At the PET-OMat-S+D3(BJ) (machine-learned potential) level, rhombohedral Cd3Mg2S3Te2 (#160) (under uniaxial strain of +1.6% in the [11-20] direction, other dimensions fixed) (remark: without LO-TO splitting) shows a maximum zone-center phonon frequency (no LO-TO splitting) of 364 1/cm. According to PET-OMat-S (machine-learned potential), tetragonal Ti2ZrNb3N6 (#123) has a lowest ω_opt(Γ) (< 0 if imaginary) of -53.59 1/cm. According to r²SCAN+D3(BJ), Cd2RuZn3 (R-3m) has a volume per atom of 15.7 A^3/atom. According to HSE, orthorhombic Al4AsP3 (#38) has a calculated band gap of 2.03 eV. According to SG4, hexagonal BeO (#176) (1.5 GPa) has a volume per atom of 8.0 A^3/atom. In experiments on BeO (P63mc) at ambient pressure, the volume is 6.90 Å³/atom (diffraction). According to GGA-PBEsol, monoclinic Zn3CdTeSe3 (#6) (remark: doubtful) has a hole conductivity effective mass (directional harmonic mean) of 0.188 m0. According to PBEsol+U, tetragonal Y2SiMoO8 (#82) (at the lattice parameters of Y2GeMoO8) has a calculated band gap of 2.32 eV. According to B1WC, MgZnPb2Br8 (C2/m) (-4.5% uniaxial strain along [010]) has a calculated band gap of 3.28 eV. At the r²SCAN level, cubic Cu4AuHf (#216) (8 GPa) shows a volume per atom of 13.1 A^3/atom. At the r²SCAN level, monoclinic Cu4PbBaO6 (#12) (remark: doubtful: the cell and its end members may not have kept one structure) shows an E_mix (ref. BaCu2O3 and PbCu2O3, both Cmmm) of 0.708 meV per atom. At the GGA-PBEsol level, Y3Sc5O4 (C2) shows a longitudinal acoustic velocity (polycrystalline average) of 6.348 km s⁻¹, a shear sound speed (polycrystalline) of 3.621 km s⁻¹ and a Debye temperature derived from elastic moduli of 467.6 K. At the MACE-MPA-0 (machine-learned potential) level, tetragonal Ru4V3Sc (#123) shows a bulk elastic modulus of 226 GPa. According to TPSSh, B8 MgTe ((0001) in-plane biaxial strain of +1.5%, no out-of-plane cell relaxation) has a calculated band gap of 1.50 eV. Experimentally, unstrained MgTe (F-43m) has a band gap of 3.6 eV. At the GGA-PBEsol level, Ba2LaTaO6 (C2/m) shows a lowest ω_opt(Γ) (< 0 if imaginary) of 64.80 1/cm, a mean electronic dielectric constant ε∞ of 4.735 and a zero-frequency electronic refractive index (directional average) of 2.176. At the PET-OMat-S (machine-learned potential) level, tetragonal Ru4TaTi3 (#123) (remark: without LO-TO splitting) shows a maximum zone-center phonon frequency (no LO-TO splitting) of 340 1/cm. At the HSE level, BaAl2O4 (Ama2) shows a volume per atom of 14.9 A^3/atom. In experiments on BaAl2O4 (P6322), the volume is 14.88 Å³/atom (diffraction). At the PET-OMat-S (machine-learned potential) level, rhombohedral ZnCd6Se7 (#160) shows a lowest ω_opt(Γ) (< 0 if imaginary) of 19.55 1/cm. At the SOGGA11-X level, beta-TeO3 shows a calculated lowest direct band-gap energy E_dir of 5.157 eV. At the HSE level, BaMgIn3 (I-4m2) (-0.5% biaxial strain in the (001) plane) shows a volume per atom of 29.4 A^3/atom. According to HSE, WAs2 (C2/m) (+2.4% biaxial strain in the (010) plane, other dimensions held) has a density of states N(E) averaged over approximately EF ± 0.2 eV of 0.250 states/eV per atom, a strain energy of 25.41 meV per atom and a half-trace of the in-plane stress tensor (compression negative) of 9.492 GPa. At the HSE level, Au2ZnGeS4 (I-42m) shows a calculated lowest direct band-gap energy E_dir of 0.701 eV and a hole conductivity effective mass (directional harmonic mean) of 0.253 m0. At the MACE-MPA-0 (machine-learned potential) level, tetragonal AlIrPt2Co2 (#99) shows an E_form of -0.22 eV per atom. According to HSE, tetragonal CuScSe2 (#113) has an average electron effective mass of 0.57 m0. According to r²SCAN+rVV10, Ag2CrO2 (P-3m1) has a volume per atom of 12.8 A^3/atom. At the r²SCAN level, NbAgCo3Ni (R3m) (remark: doubtful) shows an E_form of 0.02 eV per atom. At the rVV10 level, monoclinic SnMnS4 (#10) (+4.5% shear, axes [010] and [001]) shows a lowest ω_opt(Γ) (< 0 if imaginary) of 92.94 1/cm. According to r²SCAN, rhombohedral TlNi2Fe2 (#166) has a density ρ of 10.63 g/cm3, an avg. NN distance rNN of 2.463 Å, a cell parameter a of 4.106 Å, a length of lattice vector c of 13.91 Å and a mean Tl-site bond distance (CN = 8) of 2.674 Å. According to sX-LDA, orthorhombic Zr3Ta (#25) has a calculated band gap of 0.00 eV. According to PBEsol+DMFT, full-Heusler Co2MnGe (10 GPa) has a calculated band gap of 0.00 eV. In the lab, Co2MnGe (L21 Heusler, Fm-3m) at ambient pressure shows a band gap of 0 eV (metallic, no gap). At the DD-PBE0 level, high-pressure hexagonal Li2CO3 shows a calculated band gap of 7.86 eV. Experiment gives Li2CO3 (C2/c) an optical gap of 7.5 eV (roughly, between 7.1 and 7.6 eV by the onset's assumed shape, at 295 K, by reflection electron energy loss spectroscopy). According to HSE, rhombohedral Mo2Ta2Nb3 (#166) has a density of states N(E) averaged over approximately EF ± 0.2 eV of 0.790 states/eV per atom. According to HSE, trigonal CdSr2O3 (#164) has a calculated band gap of 3.57 eV.